Relaxed structures from a DFT study of Er on Zr's site in Pb2ZrTiO6 (R3m)

They can include metastable forms and reference structures, such as a clean host or a free molecule. Learned potentials proposed many of the starting structures, and made any amorphous part.

A periodic cell (ErO36Pb12Ti6Zr5, charge -1), relaxed in r2SCAN with forces of up to 0.19 eV/Å left:
60
Lattice="5.7339 -6.621 -4.7477 -2.867 8.2762 -4.7477 5.7339 6.621 4.7477" pbc="T T T"
O 4.112 2.349 -7.506
Ti 2.913 1.648 -6.248
O 5.679 -1.63 -5.328
O 2.698 3.299 -5.268
O 1.472 5.809 -5.336
O 7.207 5.863 -5.298
O 4.173 0.786 -5.186
O 4.352 5.779 -5.25
Pb 0.125 3.256 -4.859
Pb 3.011 -1.637 -4.825
Pb 5.826 3.278 -4.791
Zr 5.794 -0.011 -3.878
Zr 2.901 4.974 -3.911
Zr 8.633 4.954 -3.891
O 4.303 -0.957 -2.884
O 5.711 1.75 -2.877
O 1.243 4.207 -2.927
O 6.985 4.153 -2.91
O 7.186 9.044 -2.883
O 1.608 9.131 -2.858
O 7.287 -0.873 -2.843
O 4.271 4.008 -2.825
O 2.713 6.711 -2.848
O 8.419 6.682 -2.812
O 4.242 9.02 -2.78
Pb 5.493 -3.3 -2.492
Pb 8.803 1.619 -2.49
Pb 0.153 6.534 -2.485
Pb 5.879 6.637 -2.471
Pb 3.026 1.742 -2.449
Ti 2.807 -1.662 -1.506
Ti 8.56 -1.67 -1.507
Ti 0.017 3.317 -1.532
Ti 5.788 3.321 -1.507
Ti 2.885 8.269 -1.52
O 1.463 2.57 -0.671
O 3.028 -0.039 -0.596
O 4.388 2.457 -0.578
O 7.192 2.528 -0.556
O 1.354 7.477 -0.585
O 7.041 7.495 -0.579
O 8.701 0.018 -0.55
O 10.091 2.464 -0.525
O 5.672 4.968 -0.542
O 4.196 7.415 -0.489
O 2.742 9.932 -0.529
O 4.359 12.429 -0.458
Pb 5.518 0.018 -0.091
Pb 11.283 -0.044 -0.047
Pb 3.005 4.999 -0.044
Zr 8.514 1.637 0.852
Er 2.75 1.65 0.855
Zr 5.813 6.605 0.876
O 8.733 3.376 1.899
O 3.063 3.503 1.919
O 7.315 5.732 1.894
O 4.239 5.86 1.906
O 5.684 8.399 1.855
O 4.273 10.674 1.959
Pb 5.478 3.182 2.246

A periodic cell (ErO36Pb12Ti6Zr5, charge +1), relaxed in r2SCAN with forces of up to 0.24 eV/Å left:
60
Lattice="5.7339 -6.621 -4.7477 -2.867 8.2762 -4.7477 5.7339 6.621 4.7477" pbc="T T T"
O 4.229 2.329 -7.281
Ti 2.91 1.61 -6.192
O 5.635 -1.598 -5.333
O 1.485 5.758 -5.309
O 7.219 5.96 -5.218
O 2.708 3.279 -5.146
O 4.362 5.819 -5.136
O 4.061 0.765 -5.022
Pb 5.841 3.161 -4.944
Pb 3.052 -1.708 -4.847
Pb 0.172 3.257 -4.849
Zr 5.824 -0.048 -3.911
Zr 8.635 4.928 -3.924
Zr 2.913 4.944 -3.826
O 6.951 4.144 -2.933
O 1.205 4.255 -2.893
O 2.585 6.847 -2.885
O 7.21 9.105 -2.86
O 4.355 -0.948 -2.816
O 7.331 -0.821 -2.807
O 5.624 1.739 -2.839
O 8.413 6.65 -2.761
O 4.19 9.014 -2.702
Pb 3.099 1.615 -2.604
O 4.151 3.999 -2.559
Pb 0.085 6.404 -2.57
Pb 5.432 -3.468 -2.505
Pb 8.773 1.537 -2.456
Pb 5.948 6.617 -2.49
Ti 5.882 3.38 -1.589
Ti 2.834 -1.666 -1.488
Ti 8.552 -1.748 -1.504
Ti -0.013 3.273 -1.513
Ti 2.979 8.188 -1.459
O 1.231 7.629 -0.665
O 2.584 9.957 -0.679
O 7.195 2.533 -0.582
O 1.45 2.652 -0.6
O 6.974 7.551 -0.563
O 3.08 -0.073 -0.544
O 8.731 0.039 -0.528
O 10.064 2.502 -0.483
O 5.735 4.978 -0.537
Pb 5.625 -0.28 -0.401
O 4.371 2.518 -0.395
O 4.124 7.374 -0.378
O 4.362 12.417 -0.445
Pb 11.166 -0.105 -0.095
Pb 3.036 4.87 -0.058
Er 2.604 1.61 0.81
O 4.824 1.678 0.759
Zr 8.442 1.615 0.88
Zr 5.845 6.597 0.907
O 8.714 3.368 1.917
O 4.299 5.773 1.945
O 7.354 5.761 1.932
O 5.691 8.385 1.915
O 3.024 3.418 2.028
O 4.247 10.665 1.954
Pb 5.636 3.425 2.27

A periodic cell (ErO36Pb12Ti6Zr5, charge +3), relaxed in r2SCAN with forces of up to 0.17 eV/Å left:
60
Lattice="5.7339 -6.621 -4.7477 -2.867 8.2762 -4.7477 5.7339 6.621 4.7477" pbc="T T T"
O 4.118 2.541 -7.457
Ti 2.939 1.701 -6.224
O 1.366 5.566 -5.456
O 4.356 5.653 -5.397
O 5.56 -1.61 -5.339
O 7.167 5.787 -5.347
O 4.136 0.764 -5.168
Pb 3.088 -1.58 -5.067
O 2.733 3.221 -5.105
Pb 0.15 3.434 -4.976
Pb 5.884 3.287 -4.884
Zr 5.859 -0.059 -3.933
Zr 2.901 5.043 -3.945
Zr 8.573 5.023 -3.876
O 7.321 -1.092 -2.897
O 4.222 -1.047 -2.887
O 5.595 1.68 -2.926
O 6.993 4.067 -2.884
O 1.196 4.228 -2.888
O 2.599 6.791 -2.944
Pb 3.185 1.845 -2.786
O 4.222 4.104 -2.766
O 8.401 6.76 -2.811
O 4.241 8.922 -2.769
O 1.631 9.232 -2.812
O 7.131 9.168 -2.791
Pb 5.717 -3.317 -2.568
Pb 8.703 1.954 -2.598
Pb 0.156 6.534 -2.553
Pb 5.89 6.791 -2.506
O 1.394 10.639 -2.543
Ti 2.956 -1.593 -1.57
Ti -0.003 3.336 -1.558
Ti 5.752 3.364 -1.5
Ti 2.965 8.276 -1.457
Ti 8.564 -1.526 -1.443
O 4.313 2.435 -0.661
O 7.059 2.347 -0.596
O 1.365 7.407 -0.608
O 8.617 -0.033 -0.475
O 1.263 2.592 -0.483
O 4.157 7.216 -0.47
O 7.031 7.482 -0.53
O 4.249 12.378 -0.503
O 3.044 -0.187 -0.427
O 9.938 2.565 -0.436
O 5.714 4.892 -0.446
O 2.818 9.776 -0.366
Pb 3.119 5.031 -0.331
Pb 5.704 0.218 -0.206
Pb 11.329 0.179 0.039
Er 2.778 1.618 0.641
Zr 8.485 1.727 0.848
Zr 5.784 6.722 0.854
O 4.271 5.324 1.839
O 8.049 3.405 1.91
O 5.509 8.381 1.955
O 7.079 5.791 2.119
O 4.138 10.713 2.058
Pb 5.904 3.869 2.402

A periodic cell (ErO36Pb12Ti6Zr5, charge +2, atomic moments summing to 0.9 μB), relaxed in r2SCAN with forces of up to 0.46 eV/Å left:
60
Lattice="5.7339 -6.621 -4.7477 -2.867 8.2762 -4.7477 5.7339 6.621 4.7477" pbc="T T T"
O 4.042 2.516 -7.51
Ti 2.925 1.7 -6.227
O 1.431 5.642 -5.402
O 4.368 5.597 -5.403
O 5.531 -1.638 -5.309
O 7.111 5.778 -5.322
O 4.188 0.796 -5.183
O 2.7 3.186 -5.075
Pb 3.042 -1.538 -4.978
Pb 0.185 3.416 -4.952
Pb 5.791 3.438 -4.807
Zr 8.609 5.013 -3.964
Zr 2.9 5.086 -3.954
Zr 5.829 -0.008 -3.921
O 7.243 -1.152 -2.897
O 5.639 1.697 -2.852
O 6.973 4.147 -2.877
O 1.186 4.285 -2.902
O 2.666 6.826 -2.949
O 4.272 -0.948 -2.844
Pb 3.146 1.866 -2.754
O 4.202 4.063 -2.753
O 8.454 6.712 -2.833
O 7.079 9.016 -2.792
O 4.075 9.161 -2.813
O 1.419 9.105 -2.699
Pb 5.632 -3.155 -2.589
Pb 8.733 1.941 -2.612
Pb 0.14 6.536 -2.538
Pb 5.967 6.698 -2.495
O 1.066 10.442 -2.338
Ti 2.906 -1.615 -1.555
Ti -0.022 3.349 -1.559
Ti 8.598 -1.513 -1.467
Ti 5.761 3.376 -1.485
Ti 2.975 8.289 -1.468
O 7.144 2.458 -0.593
O 1.343 2.643 -0.589
O 1.454 7.287 -0.585
O 4.322 12.326 -0.552
O 8.54 -0.043 -0.474
O 4.396 2.413 -0.528
O 10.03 2.416 -0.507
O 5.688 4.925 -0.468
O 4.227 7.298 -0.525
O 7.096 7.38 -0.531
O 3.015 -0.176 -0.435
Pb 3.029 5.151 -0.287
O 2.767 9.756 -0.34
Pb 5.687 0.262 -0.248
Pb 11.302 0.119 0.03
Er 2.708 1.609 0.622
Zr 8.54 1.73 0.853
Zr 5.784 6.678 0.895
O 8.531 3.424 1.869
O 4.197 5.52 1.856
O 5.596 8.412 1.878
O 7.178 5.745 2.023
O 4.133 10.678 2.024
Pb 5.916 3.615 2.183

A periodic cell (ErO36Pb12Ti6Zr5, charge +3), relaxed in r2SCAN with forces of up to 0.23 eV/Å left:
60
Lattice="5.7339 -6.621 -4.7477 -2.867 8.2762 -4.7477 5.7339 6.621 4.7477" pbc="T T T"
O 3.205 0.006 -7.498
O 3.925 2.611 -7.54
Ti 2.962 1.6 -6.236
O 5.462 -1.676 -5.307
O 2.545 3.236 -5.273
O 4.436 5.537 -5.349
O 7.281 6.075 -5.317
O 4.373 1.066 -5.155
O 1.547 5.949 -5.201
Pb 5.749 3.3 -4.884
Zr 5.787 -0.052 -3.915
Zr 2.893 4.823 -3.9
Zr 8.552 5.034 -3.898
O 7.085 -1.146 -2.87
O 0.282 1.807 -2.875
O 6.455 1.822 -2.944
O 4.291 3.659 -2.915
O 6.709 4.779 -2.879
O 3.593 6.563 -2.91
O 6.858 8.458 -2.902
O 4.054 9.303 -2.851
O 3.102 -3.28 -2.795
O 4.173 -0.677 -2.798
O 1.192 4.341 -2.833
O 1.5 8.643 -2.845
Pb 0.065 6.578 -2.561
Pb 5.717 -3.298 -2.521
Pb 2.879 1.516 -2.479
Pb 8.597 1.662 -2.244
Pb 5.71 6.649 -2.25
Ti 8.554 -1.721 -1.535
Ti 0.059 3.27 -1.481
Ti 5.675 3.336 -1.496
Ti 2.832 8.349 -1.502
Ti 2.896 -1.677 -1.438
O 8.266 0.082 -0.655
O 4.518 2.264 -0.601
O 7.343 2.739 -0.615
O 1.608 7.192 -0.585
O 7.224 7.155 -0.588
O 4.51 7.645 -0.645
O 2.678 -0.072 -0.53
O 10.144 2.188 -0.546
O 1.458 2.685 -0.511
O 5.434 4.953 -0.508
O 2.588 9.914 -0.538
O 4.423 12.211 -0.447
Pb 5.731 -0.089 -0.12
Pb 2.861 5.004 -0.129
Pb 8.617 4.955 -0.09
Pb 5.732 9.921 -0.148
Zr 8.531 1.628 0.91
Er 2.893 1.651 0.907
Zr 5.76 6.677 0.928
O 3.897 6.411 1.845
O 3.264 3.6 1.874
O 3.853 10.178 1.94
O 7.092 5.572 1.967
Pb 5.781 3.364 2.252
Pb 5.739 6.616 4.649

A periodic cell (ErO36Pb12Ti6Zr5, charge +1), relaxed in r2SCAN with forces of up to 0.13 eV/Å left:
60
Lattice="5.7339 -6.621 -4.7477 -2.867 8.2762 -4.7477 5.7339 6.621 4.7477" pbc="T T T"
O 3.072 0.016 -7.522
O 4.069 2.572 -7.507
Ti 2.927 1.654 -6.229
O 5.433 -1.684 -5.336
O 2.604 3.282 -5.271
O 4.41 5.599 -5.292
O 1.504 5.922 -5.288
O 7.255 6.04 -5.298
O 4.354 1.039 -5.147
Pb 5.777 3.254 -4.842
Zr 5.754 -0.097 -3.919
Zr 2.854 4.903 -3.863
Zr 8.519 4.974 -3.889
O 3.043 -3.211 -2.861
O 7.068 -1.188 -2.871
O 6.436 1.678 -2.928
O 0.281 1.789 -2.881
O 4.275 3.773 -2.881
O 1.112 4.322 -2.886
O 6.878 4.353 -2.889
O 3.076 6.622 -2.858
O 4.129 9.189 -2.869
O 4.124 -0.669 -2.825
O 1.474 8.784 -2.844
O 7.114 8.868 -2.843
Pb 0.085 6.675 -2.561
Pb 5.668 -3.365 -2.465
Pb 2.889 1.551 -2.499
Pb 5.732 6.734 -2.51
Pb 8.583 1.663 -2.274
Ti 2.85 -1.673 -1.471
Ti 8.535 -1.699 -1.519
Ti 0.037 3.28 -1.524
Ti 5.723 3.389 -1.508
Ti 2.837 8.282 -1.533
O 4.517 2.245 -0.66
O 8.298 0.064 -0.617
O 10.116 2.199 -0.61
O 7.359 2.707 -0.629
O 1.532 7.203 -0.6
O 4.399 7.598 -0.604
O 2.62 9.917 -0.588
O 2.663 -0.058 -0.549
O 1.445 2.7 -0.544
O 5.503 4.904 -0.455
O 7.229 7.272 -0.532
O 4.414 12.218 -0.468
Pb 5.69 -0.042 -0.099
Pb 8.577 5.001 -0.099
Pb 2.877 5.08 -0.117
Pb 5.705 9.905 -0.139
Pb 0.049 0.005 -0.041
Zr 5.753 6.699 0.849
Zr 8.59 1.649 0.91
Er 2.9 1.714 0.867
O 3.276 3.63 1.877
O 3.879 6.402 1.852
O 3.944 10.15 1.877
O 7.049 5.58 1.954
Pb 5.763 3.318 2.272

A periodic cell (ErO36Pb12Ti6Zr5, charge +1), relaxed in HSE06 with forces of up to 0.12 eV/Å left:
60
Lattice="5.7339 -6.621 -4.7477 -2.867 8.2762 -4.7477 5.7339 6.621 4.7477" pbc="T T T"
O 4.186 2.32 -7.295
Pb 2.535 4.82 -7.217
Ti 2.923 1.615 -6.177
O 5.649 -1.6 -5.343
O 1.479 5.765 -5.329
O 2.704 3.28 -5.154
O 4.35 5.819 -5.162
O 7.206 5.949 -5.235
O 4.073 0.784 -5.041
Pb 5.865 3.135 -4.889
Pb 3.058 -1.704 -4.8
Pb 0.168 3.263 -4.804
Pb 8.26 8.167 -4.799
Zr 5.821 -0.053 -3.9
Zr 8.641 4.937 -3.913
Zr 2.921 4.938 -3.82
O 6.978 4.123 -2.925
O 1.22 4.258 -2.897
O 2.598 6.842 -2.89
O 7.18 9.093 -2.872
O 4.341 -0.941 -2.84
O 7.317 -0.832 -2.819
O 5.64 1.733 -2.849
O 8.409 6.647 -2.776
O 4.168 9.022 -2.727
Pb 3.143 1.61 -2.612
O 4.184 4.002 -2.608
Pb 0.109 6.39 -2.534
Pb 5.966 6.618 -2.457
Pb 8.78 1.536 -2.432
Ti 5.904 3.394 -1.576
Ti 8.542 -1.758 -1.492
Ti 2.824 -1.666 -1.474
Ti -0.023 3.271 -1.508
Ti 2.989 8.19 -1.455
O 1.256 7.609 -0.658
O 2.596 9.952 -0.679
O 3.068 -0.09 -0.559
O 7.188 2.531 -0.589
O 1.416 2.648 -0.616
O 6.993 7.527 -0.56
O 8.706 0.038 -0.538
O 10.049 2.504 -0.523
O 5.76 4.976 -0.547
O 4.355 12.415 -0.466
Pb 5.628 -0.274 -0.358
O 4.38 2.517 -0.411
O 4.141 7.396 -0.414
Pb 3.044 4.896 0.017
O 4.805 1.706 0.717
Er 2.588 1.615 0.811
Zr 8.437 1.612 0.892
Zr 5.849 6.606 0.92
O 8.698 3.367 1.902
O 4.296 5.783 1.92
O 7.341 5.758 1.933
O 5.709 8.391 1.896
O 4.265 10.676 1.923
O 3.005 3.446 2.023
Pb 5.626 3.411 2.282

A periodic cell (ErO36Pb12Ti6Zr5, charge -1), relaxed in HSE06:
60
Lattice="5.7339 -6.621 -4.7477 -2.867 8.2762 -4.7477 5.7339 6.621 4.7477" pbc="T T T"
O 4.09 2.333 -7.511
Ti 2.925 1.652 -6.231
O 1.462 5.798 -5.357
O 5.696 -1.632 -5.347
O 2.715 3.294 -5.279
O 4.344 5.789 -5.269
O 7.195 5.862 -5.306
O 4.181 0.792 -5.208
Pb 3 -1.636 -4.779
Pb 0.106 3.27 -4.816
Pb 5.803 3.276 -4.738
Pb 8.408 8.221 -4.736
Zr 5.795 -0.01 -3.874
Zr 2.896 4.974 -3.903
Zr 8.63 4.953 -3.881
O 4.302 -0.956 -2.909
O 7.28 -0.874 -2.853
O 5.718 1.747 -2.891
O 4.292 4.02 -2.86
O 7.004 4.13 -2.912
O 1.259 4.194 -2.931
O 2.728 6.706 -2.863
O 7.172 9.039 -2.898
O 1.624 9.121 -2.861
O 8.429 6.674 -2.827
O 4.243 9.016 -2.804
Pb 5.468 -3.294 -2.47
Pb 8.805 1.605 -2.465
Pb 0.164 6.531 -2.456
Pb 3.032 1.75 -2.439
Pb 5.878 6.656 -2.444
Ti 2.795 -1.662 -1.496
Ti 8.554 -1.675 -1.489
Ti 0.008 3.316 -1.521
Ti 5.79 3.324 -1.487
Ti 2.893 8.274 -1.505
O 1.438 2.562 -0.684
O 3.012 -0.052 -0.616
O 8.678 0.018 -0.569
O 4.38 2.471 -0.611
O 7.173 2.518 -0.559
O 10.075 2.473 -0.559
O 5.69 4.965 -0.553
O 1.375 7.464 -0.592
O 7.059 7.478 -0.586
O 4.209 7.43 -0.521
O 2.767 9.932 -0.545
O 4.353 12.431 -0.483
Pb 5.54 0.022 -0.036
Pb 3.005 5.02 0.003
Er 2.75 1.65 0.872
Zr 8.512 1.636 0.858
Zr 5.816 6.612 0.88
O 5.696 8.399 1.839
O 8.716 3.376 1.883
O 3.06 3.525 1.922
O 7.307 5.733 1.886
O 4.238 5.869 1.882
O 4.298 10.683 1.923
Pb 5.475 3.189 2.277

A periodic cell (ErO36Pb12Ti6Zr5, net moment 1 μB), relaxed in HSE06 with forces of up to 0.18 eV/Å left:
60
Lattice="5.7339 -6.621 -4.7477 -2.867 8.2762 -4.7477 5.7339 6.621 4.7477" pbc="T T T"
O 4.07 2.391 -7.52
Ti 2.934 1.647 -6.232
O 1.464 5.806 -5.352
O 5.713 -1.635 -5.34
O 2.698 3.299 -5.279
O 4.326 5.798 -5.288
O 7.189 5.891 -5.288
O 4.186 0.804 -5.211
Pb 2.99 -1.608 -4.779
Pb 0.131 3.271 -4.824
Pb 5.818 3.278 -4.733
Pb 8.411 8.199 -4.726
Zr 5.785 -0.023 -3.889
Zr 8.641 4.926 -3.875
Zr 2.909 4.979 -3.891
O 4.29 -0.916 -2.891
O 7.289 -0.839 -2.858
O 5.75 1.756 -2.901
O 4.302 4.017 -2.865
O 1.269 4.203 -2.916
O 6.989 4.184 -2.894
O 2.736 6.715 -2.869
O 7.095 9.037 -2.875
O 1.829 9.211 -2.922
O 8.435 6.69 -2.834
O 4.077 9.122 -2.842
Pb 5.499 -3.358 -2.456
Pb 8.739 1.509 -2.488
Pb 3.038 1.742 -2.458
Pb 0.131 6.387 -2.49
Pb 5.94 6.579 -2.458
Ti 2.807 -1.657 -1.499
Ti 8.561 -1.684 -1.499
Ti 0.002 3.273 -1.506
Ti 5.778 3.321 -1.484
Ti 2.875 8.237 -1.447
O 3.039 -0.059 -0.587
O 8.627 0.03 -0.577
O 4.362 2.488 -0.629
O 7.169 2.528 -0.569
O 1.452 2.561 -0.645
O 1.359 7.497 -0.616
O 7.086 7.459 -0.575
O 10.067 2.472 -0.533
O 5.677 4.971 -0.54
O 4.231 7.468 -0.519
O 2.749 9.925 -0.496
O 4.345 12.437 -0.489
Pb 5.569 -0.108 -0.181
Pb 3.013 4.961 -0.002
Zr 8.542 1.685 0.806
Er 2.786 1.645 0.859
Zr 5.815 6.63 0.883
O 5.714 8.422 1.849
O 8.695 3.393 1.88
O 3.061 3.524 1.916
O 7.293 5.742 1.902
O 4.239 5.884 1.893
O 4.335 10.743 1.955
Pb 5.556 3.315 2.312

A periodic cell (ErO36Pb12Ti6Zr5, charge +3), relaxed in HSE06:
60
Lattice="5.7339 -6.621 -4.7477 -2.867 8.2762 -4.7477 5.7339 6.621 4.7477" pbc="T T T"
O 4.101 2.504 -7.462
Ti 2.95 1.695 -6.211
O 1.35 5.573 -5.462
O 5.563 -1.608 -5.356
O 4.339 5.688 -5.392
O 7.157 5.796 -5.345
O 4.136 0.764 -5.183
O 2.735 3.237 -5.15
Pb 3.099 -1.57 -5.038
Pb 0.141 3.438 -4.928
Pb 5.894 3.273 -4.846
Zr 5.876 -0.075 -3.926
Zr 2.891 5.035 -3.932
Zr 8.565 5.03 -3.862
O 5.595 1.663 -2.954
O 4.216 -1.077 -2.906
O 7.336 -1.08 -2.897
O 7.004 4.047 -2.893
O 1.2 4.216 -2.893
O 2.599 6.767 -2.937
Pb 3.215 1.856 -2.776
O 4.233 4.083 -2.814
O 8.385 6.751 -2.807
O 4.263 8.87 -2.776
O 7.129 9.174 -2.827
O 1.676 9.274 -2.819
Pb 8.718 1.969 -2.565
O 1.45 10.661 -2.608
Pb 5.709 -3.332 -2.501
Pb 0.174 6.521 -2.521
Pb 5.888 6.792 -2.481
Ti 2.959 -1.586 -1.571
Ti -0.009 3.332 -1.541
Ti 5.757 3.363 -1.489
Ti 8.552 -1.52 -1.432
Ti 2.97 8.292 -1.446
O 4.311 2.443 -0.711
O 7.039 2.342 -0.592
O 1.363 7.407 -0.609
O 3.044 -0.188 -0.474
O 8.596 -0.038 -0.487
O 1.239 2.595 -0.499
O 9.907 2.58 -0.455
O 5.697 4.901 -0.496
O 4.149 7.226 -0.455
O 7.029 7.494 -0.525
O 4.225 12.398 -0.499
O 2.832 9.77 -0.393
Pb 3.147 5.07 -0.312
Pb 5.732 0.2 -0.162
Pb 11.314 0.171 0.084
Er 2.776 1.617 0.643
Zr 8.465 1.729 0.866
Zr 5.793 6.74 0.857
O 4.294 5.31 1.838
O 7.982 3.375 1.919
O 5.509 8.385 1.944
O 4.151 10.715 2.023
O 7.078 5.77 2.083
Pb 5.892 3.908 2.453

A periodic cell (ErO36Pb12Ti6Zr5, charge +2, net moment 1 μB), relaxed in HSE06 with forces of up to 0.19 eV/Å left:
60
Lattice="5.7339 -6.621 -4.7477 -2.867 8.2762 -4.7477 5.7339 6.621 4.7477" pbc="T T T"
O 4.03 2.474 -7.51
Ti 2.938 1.706 -6.211
O 5.529 -1.621 -5.351
O 1.439 5.666 -5.404
O 4.339 5.66 -5.399
O 7.103 5.813 -5.324
O 4.177 0.795 -5.184
O 2.71 3.196 -5.113
Pb 3.044 -1.519 -4.94
Pb 0.176 3.423 -4.896
Pb 5.751 3.419 -4.715
Pb 8.419 8.328 -4.668
Zr 8.599 5.001 -3.969
Zr 5.831 -0.022 -3.921
Zr 2.886 5.098 -3.94
O 7.241 -1.14 -2.903
O 4.271 -0.978 -2.879
O 5.635 1.686 -2.874
O 6.997 4.111 -2.871
O 1.188 4.287 -2.924
O 2.67 6.812 -2.939
O 4.235 4.048 -2.814
O 8.446 6.695 -2.844
O 7.076 8.992 -2.826
O 4.069 9.114 -2.846
Pb 3.174 1.881 -2.744
O 1.407 9.137 -2.671
Pb 8.73 1.966 -2.585
Pb 5.639 -3.148 -2.531
Pb 0.146 6.499 -2.511
Pb 5.987 6.703 -2.467
O 1.04 10.367 -2.353
Ti 2.913 -1.624 -1.551
Ti 8.6 -1.497 -1.451
Ti -0.044 3.341 -1.548
Ti 5.764 3.379 -1.447
Ti 3.002 8.287 -1.45
O 4.391 2.421 -0.564
O 7.117 2.442 -0.576
O 1.317 2.668 -0.623
O 1.468 7.297 -0.576
O 3.013 -0.184 -0.495
O 8.521 -0.028 -0.497
O 9.991 2.461 -0.534
O 5.682 4.921 -0.482
O 4.235 7.302 -0.519
O 7.093 7.389 -0.526
O 4.32 12.347 -0.542
O 2.81 9.758 -0.388
Pb 5.751 0.248 -0.24
Pb 3.033 5.197 -0.239
Er 2.665 1.592 0.573
Zr 8.536 1.731 0.869
Zr 5.793 6.689 0.91
O 8.532 3.401 1.886
O 4.183 5.562 1.855
O 5.594 8.421 1.869
O 7.188 5.72 1.988
O 4.163 10.686 1.974
Pb 5.956 3.638 2.195

A periodic cell (ErO36Pb12Ti6Zr5, charge +3), relaxed in HSE06 with forces of up to 0.10 eV/Å left:
60
Lattice="5.7339 -6.621 -4.7477 -2.867 8.2762 -4.7477 5.7339 6.621 4.7477" pbc="T T T"
O 3.197 0.001 -7.506
O 3.909 2.588 -7.528
Ti 2.976 1.595 -6.216
O 4.43 5.544 -5.375
O 5.491 -1.685 -5.318
O 2.569 3.227 -5.269
O 7.272 6.074 -5.332
O 4.363 1.053 -5.158
O 1.53 5.921 -5.213
Pb 5.744 3.277 -4.832
Zr 5.803 -0.059 -3.908
Zr 2.905 4.812 -3.885
Zr 8.533 5.042 -3.882
O 6.477 1.803 -2.953
O 7.088 -1.149 -2.886
O 0.284 1.83 -2.893
O 4.301 3.643 -2.926
O 6.694 4.822 -2.881
O 3.637 6.521 -2.925
O 6.813 8.443 -2.925
O 1.517 8.614 -2.852
O 4.042 9.297 -2.886
O 3.068 -3.285 -2.807
O 4.191 -0.69 -2.814
O 1.215 4.341 -2.829
Pb 5.69 -3.273 -2.489
Pb 2.89 1.489 -2.472
Pb 0.076 6.565 -2.53
Pb 5.717 6.658 -2.253
Pb 8.586 1.664 -2.241
Ti 8.548 -1.731 -1.526
Ti 0.07 3.255 -1.455
Ti 5.672 3.347 -1.472
Ti 2.826 8.368 -1.499
Ti 2.891 -1.685 -1.417
O 8.266 0.091 -0.685
O 4.524 7.653 -0.683
O 10.134 2.198 -0.562
O 4.525 2.283 -0.61
O 7.337 2.74 -0.632
O 1.614 7.2 -0.603
O 7.213 7.172 -0.597
O 2.595 9.917 -0.57
O 2.707 -0.093 -0.547
O 1.44 2.659 -0.517
O 5.442 4.951 -0.505
O 4.405 12.236 -0.455
Pb 5.736 -0.091 -0.091
Pb 8.631 4.948 -0.052
Pb 2.869 5.034 -0.097
Pb 5.762 9.929 -0.12
Er 2.894 1.647 0.935
Zr 8.515 1.624 0.902
Zr 5.758 6.705 0.924
O 3.898 6.471 1.817
O 3.265 3.629 1.874
O 3.786 10.155 1.92
O 7.087 5.603 1.958
Pb 5.801 3.378 2.276
Pb 5.72 6.614 4.696

A periodic cell (ErO36Pb12Ti6Zr5, charge +1), relaxed in HSE06:
60
Lattice="5.7339 -6.621 -4.7477 -2.867 8.2762 -4.7477 5.7339 6.621 4.7477" pbc="T T T"
O 3.031 0.004 -7.532
O 4.06 2.526 -7.51
Ti 2.938 1.658 -6.212
O 5.461 -1.691 -5.348
O 2.628 3.277 -5.279
O 4.397 5.615 -5.304
O 1.487 5.882 -5.312
O 7.238 6.02 -5.3
O 4.334 1.011 -5.157
Pb 5.78 3.254 -4.786
Pb -2.848 8.269 -4.731
Zr 5.764 -0.105 -3.915
Zr 8.512 4.968 -3.871
Zr 2.855 4.891 -3.846
O 6.473 1.65 -2.953
O 3.013 -3.208 -2.875
O 7.078 -1.188 -2.89
O 0.282 1.803 -2.904
O 4.281 3.781 -2.887
O 1.116 4.31 -2.894
O 6.867 4.334 -2.909
O 3.046 6.611 -2.881
O 1.497 8.781 -2.852
O 7.109 8.887 -2.867
O 4.139 9.169 -2.896
O 4.138 -0.689 -2.845
Pb 2.898 1.526 -2.477
Pb 0.115 6.675 -2.528
Pb 5.739 6.765 -2.488
Pb 5.637 -3.347 -2.433
Pb 8.581 1.666 -2.259
Ti 8.525 -1.714 -1.499
Ti 0.043 3.273 -1.511
Ti 5.723 3.407 -1.486
Ti 2.839 8.293 -1.529
Ti 2.843 -1.68 -1.45
O 4.523 2.266 -0.678
O 7.357 2.698 -0.651
O 2.704 -0.075 -0.567
O 8.318 0.057 -0.633
O 10.107 2.21 -0.625
O 1.425 2.679 -0.565
O 1.53 7.213 -0.624
O 4.39 7.587 -0.634
O 2.632 9.914 -0.612
O 5.528 4.906 -0.463
O 7.208 7.308 -0.543
O 4.394 12.238 -0.482
Pb 5.698 -0.044 -0.058
Pb 8.586 5.008 -0.054
Pb 2.887 5.106 -0.075
Pb 5.726 9.91 -0.107
Er 2.897 1.724 0.882
Zr 8.582 1.658 0.896
Zr 5.757 6.717 0.854
O 3.877 6.46 1.824
O 3.281 3.66 1.88
O 7.06 5.611 1.938
O 3.907 10.126 1.857
Pb 5.766 3.335 2.311
